Simulation summary

* N2OTi2 (space group Cmc2_1): PBE total (electronic + ionic) dielectric constant 12
* Ca3HgO4 (space group P4/mmm): SevenNet-l3i5 (machine-learned potential) lowest optical-branch frequency at the BZ center (negative for an imaginary mode) 77.26 cm^-1
* BrClLiNa (space group R3m): PBEsol V/N 21 A^3/atom
* CdCl6Cs2Pb (space group P4/mmm): PBEsol unit-cell parameter a 5.474 Å, lattice constant c 10.69 Å, density ρ 4.138 g/cm3, mean NN distance 2.859 Å
* C8MoSi7 (space group R3m), +0.5% strain applied along the [0001] axis: r2SCAN V/N 11 A^3/atom
* KNb2O6Sc (space group P4/mmm): MACE-MPA-0 (machine-learned potential) lowest optical-branch frequency at the BZ center (negative for an imaginary mode) -273.0 cm^-1
* La2CdS4 (space group I-42d): PBE formation energy per atom -1.7 eV per atom
* C15 TaV2 (space group Fd-3m): r2SCAN (remark: doubtful: it includes the strain energy of another functional's geometry) formation energy per atom -0.1 eV per atom
* C4CoSc3 (space group Immm): PBEsol electronic DOS in a window of about ±0.2 eV centered on the Fermi energy 0.394 states/eV per atom
* Pb7S6Se (space group C2/m): CHGNet 0.3.0 (machine-learned potential) V/N 28 A^3/atom
* NbNiSi (space group F-43m): WC V/N 15 A^3/atom
* Al2CuO2S2 (space group Imma), +1.5% strain applied along the [010] axis: PBE electronic DOS in a window of about ±0.4 eV centered on the Fermi energy 0.255 states/eV per atom
* Ga2SSe3Tl2 (space group P3m1): rev-vdW-DF2 (remark: doubtful: the gap is so narrow that the bands may be crossed or inverted) calculated Eg (direct) 0.217 eV
* N3NbTiZr (space group Imm2), (001)-plane biaxial strain: +1.6%, cell clamped out of plane: MACE-MPA-0 (machine-learned potential) E_strained − E_unstrained 9.893 meV/atom, mean biaxial stress (tension positive) 8.674 GPa
* Mg2CdZnO4 (space group R3m): PBE+U calculated energy gap 1.5 eV
* FeHgNiPb (space group P4mm): PBEsol unit-cell parameter a 3.186 Å, lattice constant c 6.547 Å, density ρ 13.05 g/cm3, mean NN distance 2.735 Å
* Ni4GeSi3 (space group Pm), +1.5% uniaxial strain along [100]: PBE maximum first-shell Ge–neighbour separation r_max 2.753 Å, mean transverse strain ε_trans -0.482 %
* CoRh2NiAl4 (space group I4mm): PBEsol density ρ 7.202 g/cm3, mean NN distance 2.516 Å, unit-cell parameter a 4.052 Å, lattice constant c 12.12 Å, mean bond length between the Rh site and its 12 nearest neighbours 2.641 Å
* HfO4Zr (space group I-4m2), biaxial ε∥ = -1.5%, (001) plane: GW (G0W0 from PBE) calculated energy gap 6.1 eV
* BiSb (space group Fm-3m): PBE+D4 formation energy per atom 0.0 eV per atom
* Hf3Se10V2 (space group P-3m1), biaxial ε∥ = -1.5%, (0001) plane: PBE+D3(BJ) unit-cell parameter a 3.541 Å, lattice constant c 29.80 Å, density ρ 7.324 g/cm3, mean NN distance 2.589 Å, min. V–1NN distance 2.519 Å, maximum first-shell V–neighbour separation r_max 2.520 Å
* Nb2O5 (space group Pmm2), biaxial ε∥ = -1.6%, (010) plane: PBEsol (remark: doubtful) E_strained − E_unstrained 9.978 meV/atom
* C3Nb4Si MAX phase, uniaxial strain ∥ [0001]: -3%, transverse dimensions constant: r2SCAN mean NN distance 2.252 Å, min. C–1NN distance 2.182 Å, maximum first-shell C–neighbour separation r_max 2.248 Å
* MgN2Si (space group P3m1): HSE06 calculated Eg (direct) 2.755 eV; vs experiment: MgN2Si (Pna21): smallest direct gap = 6.35 eV (film, optical transmittance)
* cubic SrTiO3 (space group Pm-3m): PBEsol formation energy per atom -3.3 eV per atom; vs experiment: formation enthalpy = -1680.7 kJ/mol (298 K)
* NbMo3N4 (space group P2/m): LDA electronic DOS in a window of about ±0.2 eV centered on the Fermi energy 0.490 states/eV per atom
* LaPtSn (space group F-43m): LDA (remark: doubtful: it includes the strain energy of another functional's geometry) formation energy per atom -0.9 eV per atom
* TaNb3Co8 (space group R3m), -1.5% biaxial strain in the (0001) plane: PBEsol V/N 12 A^3/atom
* As2MgO7Zn (space group C2), C2-type order, 33% pairs of dissimilar atoms: SevenNet-0+D3(BJ) (machine-learned potential) formation energy per atom -1.6 eV per atom
* GeO8SiZr2 (space group P3m1): MACE-MPA-0 (machine-learned potential) formation energy per atom -2.7 eV per atom
* CGe7 (space group P3m1): PBEsol lowest optical-branch frequency at the BZ center (negative for an imaginary mode) 49.87 cm^-1
* CoFeLa2Si2 (space group P-4m2), biaxial ε∥ = -1.5%, (100) plane: LDA electronic DOS in a window of about ±0.2 eV centered on the Fermi energy 0.526 states/eV per atom